Co9Rh [Amm2] / DFT (PBE) / net moment 1.56 μB per atom
Eu3Cu4Ga7 [C2/m] / PBE+U / net moment 1.53 μB per atom
Al2Mn [Fm-3m] / PET-OMat-S (machine-learned potential) / energy of formation 0.06 eV per atom
Zr3SiO8 [P-43m], +1.2% strain applied along the [110] axis / DFT (PBEsol) / volume 10.5 Å³ per atom
MnP-type iron monophosphide [Pnma] / DFT (PBEsol) / volume 11.0 Å³ per atom [lab value: volume = 11.80 Å³/atom (diffraction)]
tantalum pentoxide [Pmmn] / AM05 / calculated smallest direct gap 2.630 eV [lab value: Ta2O5 (Amm2): band gap = 4.0 eV (powder, diffuse reflectance)]
Na2CoNiO4 [P-3m1] / DFT (PBEsol) (remark: doubtful: it includes the strain energy of another functional's geometry) / energy of formation -1.38 eV per atom
Cu5NiSn2 [Amm2] / WC (remark: doubtful: it includes the strain energy of another functional's geometry) / energy of formation -0.06 eV per atom
La3FeSnO8 [Cmcm] / PBE+U / lattice constant a 6.104 Å / lattice constant b 17.71 Å / lattice constant c 7.411 Å
Eu2AgAl6Si4 [R-3m] / PBE+U / energy of formation -0.24 eV per atom
cubic gallium arsenide, -0.8% strain applied along the [110] axis / DFT (PBE) / volume 23.6 Å³ per atom [lab value: unstrained GaAs (F-43m): volume = 22.59 Å³/atom (diffraction)]
Sr3ZrTi2O9 [P-3m1], [11-20], [0001] shear strain component = +0.75% / optB88-vdW / calculated smallest direct gap 2.457 eV
In2TeS [R-3m] / PET-OMat-S (machine-learned potential) / volume 27.0 Å³ per atom
Sr2ZrTiO6 [P4/mmm] / PW91 (remark: doubtful) / mean electron mass 0.68 electron masses
VCoSi [F-43m] / DFT (PBEsol) (remark: without LO-TO splitting) / top optical phonon 373 cm⁻¹
SnSi3C4 [Cm] / DFT (PBEsol) / lattice constant a 11.86 Å / lattice constant b 3.190 Å / lattice constant c 5.544 Å / density 4.479 g/cm³ / mean distance to the nearest neighbour 1.916 Å / β of the conventional cell 117.5 °
SiGe [P-6m2], under biaxial strain of -1.5% in the (10-10) plane, other dimensions fixed / MACE-MPA-0 (machine-learned potential) (remark: without LO-TO splitting) / top optical phonon 421 cm⁻¹ [lab value: Si0.5Ge0.5 (diamond-type random alloy, Fd-3m): highest zone-centre phonon = 490 cm⁻¹ (film, 300 K, Raman scattering)]
hcp silver [P6_3/mmc] / DFT (PBEsol) (remark: without LO-TO splitting) / top optical phonon 178 cm⁻¹
monoclinic sodium carbonate / TPSS / calculated smallest direct gap 4.700 eV
WMoS2Se2 [P-6m2] / DFT-LDA / elastic constant C13 12.37 GPa / elastic constant C33 54.60 GPa / elastic constant C44 21.18 GPa / Poisson's ratio (Hill average) 0.197
LaRu2P2 [I4/mmm] / DFT (PBEsol) / density of states within about 0.2 eV of the Fermi level 0.489 states/eV per atom
ZrS2, sheet, +4.8% uniaxial strain in its plane, at right angles to a shortest lattice vector, other dimensions held / DFT (PBEsol) / energy relative to the unstrained cell 19.77 meV/atom / uniaxial stress, positive in tension 3.385 N/m
In2GaPAs2 [P3m1] / PET-MAD-S 1.6 (machine-learned potential) / shear modulus (Hill average) 30.59 GPa / Young's modulus (Hill average) 78.54 GPa / elastic constant C11 104.2 GPa / elastic constant C12 40.34 GPa / elastic constant C13 33.14 GPa / elastic constant C33 123.6 GPa
NbSi7C4Ge4 [P3m1] / rev-vdW-DF2 / calculated band gap 0.00 eV